Calculated properties

triclinic AlAgFBr3 [P1] | SCAN+rVV10 | average electron effective mass: 0.41 m_e
Fe5Si [P-3m1], -1% biaxial strain in the (0001) plane | r2SCAN+rVV10 (remark: doubtful) | volume: 11 Å³ per atom
rhombohedral KNbO3 [R3m], -1% biaxial strain in the (10-10) plane | PBEsol (remark: without LO-TO splitting) | maximum zone-center phonon frequency (no LO-TO splitting): 583 1/cm; vs lab value: unstrained KNbO3 (R3m): highest zone-centre phonon 600 cm⁻¹ (A1(TO) frequency)
CrSb2 [Pnn2], -1% uniaxial strain along [100] | PBEsol | theoretical energy gap: 0.0 eV; vs lab value: unstrained CrSb2 (marcasite/loellingite type, Pnnm): band gap 0.16 eV (300 to 550 K, thermal gap, from slope Eg/2kT, resistivity vs temperature)
orthorhombic Au2U [Cmmm], +1% (001) biaxial strain | r2SCAN | electronic density of states near the Fermi level (within about 0.4 eV): 0.876 states/eV per atom | largest single-site spin moment (m_max): 2.666 μ_B | E_strain: 3.235 meV/atom | mean in-plane stress (negative in compression): 2.443 GPa; vs lab value: unstrained Au2U (P6/mmm): ordered moment 1 μB (for U, 2 K, magnetometry and neutron diffraction)
monoclinic PtNbS2Se2 [Pm], at 2 gigapascals | TPSS | electronic density of states near the Fermi level (within about 0.2 eV): 0.488 states/eV per atom
cubic Pd3Ir [Pm-3m] | r2SCAN | formation energy per atom: 0.1 eV atom⁻¹
tetragonal Cr5W4Nb [P4/mmm] | PET-OMat-S (machine-learned potential) (remark: without LO-TO splitting) | maximum zone-center phonon frequency (no LO-TO splitting): 318 1/cm
monoclinic AuPd3Ta4 [Pm], +1% biaxial strain parallel to (100), zero out-of-plane strain | LDA | electronic density of states near the Fermi level (within about 0.2 eV): 0.700 states/eV per atom
monoclinic Sn4Ag2Au [C2/m] | mBEEF | electronic density of states near the Fermi level (within about 0.2 eV): 0.378 states/eV per atom
hexagonal niobium(IV) selenide (NbSe2) [P63/mmc] | HSE06+D3(BJ) (remark: doubtful: it includes the strain energy of another functional's geometry) | formation energy per atom: -0.9 eV atom⁻¹
tetragonal PdEuGe3 [I4mm] | PBEsol | total magnetic moment per atom: 1.4 Bohr magnetons per atom
tetragonal Co5Fe4 [I4/mmm] | r2SCAN | elastic modulus C13: 141.6 GPa | elastic modulus C33: 300.8 GPa | elastic modulus C44: 143.0 GPa | largest single-site spin moment (m_max): 2.971 μ_B | Hill-averaged Poisson ratio: 0.260 | longitudinal sound velocity v_l (polycrystalline): 6.373 km/s
BaSrZr2O6 [R3m], at 15 GPa | PBEsol | volume: 13 Å³ per atom
hexagonal In2Co [P6222], at 7.5 gigapascals | r2SCAN+SOC | electronic density of states near the Fermi level (within about 0.4 eV): 0.785 states/eV per atom
tetragonal Al2Pd5Lu [I4/mmm], cell parameters taken from NpPd5Al2 | PBEsol | theoretical energy gap: 0.0 eV
orthorhombic Zn2PbO3 [Immm] | vdW-DF-cx | frequency of the lowest Γ-point optical mode (negative values denote imaginary frequencies): -105.5 1/cm
monoclinic Mo3SSe5 [Cm], +0.75% (001) biaxial strain | rev-vdW-DF2 (remark: doubtful) | average electron effective mass: 0.62 m_e
monoclinic C2H4O2SSe [Pc], at 6 gigapascals | r2SCAN+rVV10+SOC | theoretical energy gap: 3.0 eV
monoclinic La2C2N4ClF [Pm] | HSE06 | lattice parameter a: 5.409 Å | unit-cell parameter b: 3.881 Å | c: 7.318 Å | crystal density: 4.475 g/cm³ | mean NN distance: 1.782 Å | β angle of the conventional unit cell: 95.15 degrees
tetragonal InCu2Y2 [P4/mbm] | r2SCAN-L (remark: doubtful: it includes the strain energy of another functional's geometry) | formation energy per atom: -0.4 eV atom⁻¹
C5H5NTe3 [P-1] | rVV10 (remark: doubtful: the gap is so narrow that the bands may be inverted) | average electron effective mass: 1.10 m_e
C3H5ClN2Se [P21/c] | rVV10 (remark: doubtful) | directionally averaged hole effective mass (harmonic mean): 3.492 m_e
trigonal Ru3Ir3W2 [P-3m1] | MACE-MPA-0 (machine-learned potential) (remark: without LO-TO splitting) | maximum zone-center phonon frequency (no LO-TO splitting): 219 1/cm